Computed values

We ran DFT-PBEsol on ordered Ga$_{0.5}$Al$_{0.5}$P$_{0.25}$Sb$_{0.75}$ [Pm] (+2.25% biaxial strain in the (001) plane) (remark: without LO-TO splitting) and found that its highest zone-center phonon frequency is 374 cm⁻¹. We ran DFT-r2SCAN on ordered PtRuGe₀.₅Si₁.₅ [Pm] and found that its shortest distance from Si to its first shell of neighbours is 2.406 Å and its longest distance from Si to its first shell of neighbours is 2.766 Å. When MgCu2O3 (Pmmn) is measured, the volume is 9.94 Å³/atom (diffraction). When MgCu$_{2}$O$_{3}$ (magnesium copper oxide) [Cmc2$_{1}$] is calculated with DFT-PBEsol, the volume is 11 Å³ per atom. We ran DFT-PBEsol on Ga6AsSb5 [Pm] (on the lattice of In6AsSb5) and found that its mean distance to the nearest neighbour is 2.749 Å and its mean distance from the Ga site to its 4 nearest neighbours is 2.794 Å. When Bi3SbSe3Te3 [Cm] (+3% biaxial strain in the (001) plane) is calculated with DFT (LDA), the volume is 31 Å³ per atom. We ran PBE+U on CoKSiO$_{4}$ [Cc] and found that its formation energy is -2.3 eV per atom. When the Ni-Co-Sn compound Ni$_{3}$Co$_{3}$Sn$_{2}$ [Pmm2] is calculated with DFT-PBEsol, the volume is 12 Å³ per atom. We ran PET-OMAD-S (machine-learned potential) on YScInN3 [P-3m1] (+3% biaxial strain in the (0001) plane) and found that its volume is 13 Å³ per atom. When GeS [Ibam] is calculated with DFT-r2SCAN (remark: doubtful: it includes the strain energy of another functional's geometry), the energy relative to the rocksalt structure is -3.89 meV/atom. We ran PET-OMat-S (machine-learned potential) on the Ni-Cu compound NiCu$_{3}$ [Cmmm] and found that its formation energy is 0.0 eV per atom. We ran MACE-MPA-0 (machine-learned potential) on the Ti-W compound TiW [Pm$\bar{3}$m] and found that its energy relative to the P4/mmm structure is -80.36 meV/atom. We ran DFT-r2SCAN on a sheet of TiPbSe2Te2 and found that its density of states within about 0.2 eV of the Fermi level is 0.497 states/eV per atom. We ran DFT (LDA) on the Au-Cu-Bi compound Au$_{3}$Cu$_{3}$Bi$_{2}$ [Amm2] and found that its density is 13.99 g/cm³, its mean distance to the nearest neighbour is 2.659 Å, its lattice constant a is 4.172 Å, its lattice constant b is 5.614 Å, its lattice constant c is 12.15 Å and its mean distance from the Bi site to its 12 nearest neighbours is 3.102 Å. When the Sc-Zr-V-Mn compound ScZrVMn [Pmmm] is calculated with SevenNet-l3i5 (machine-learned potential) (remark: not the ground state), the formation energy is 0.1 eV per atom. When the Au-Pd compound AuPd [P6$_{3}$/mmc] is calculated with DFT-PBEsol, the density is 13.56 g/cm³, the mean distance to the nearest neighbour is 2.662 Å, the lattice constant a is 3.942 Å, the lattice constant c is 5.525 Å and the mean distance from the Pd site to its 6 nearest neighbours is 2.662 Å. We ran DFT-r2SCAN on NiBa$_{2}$O$_{3}$F [P4/nmm] and found that its net magnetic moment is 0.1 μB per atom.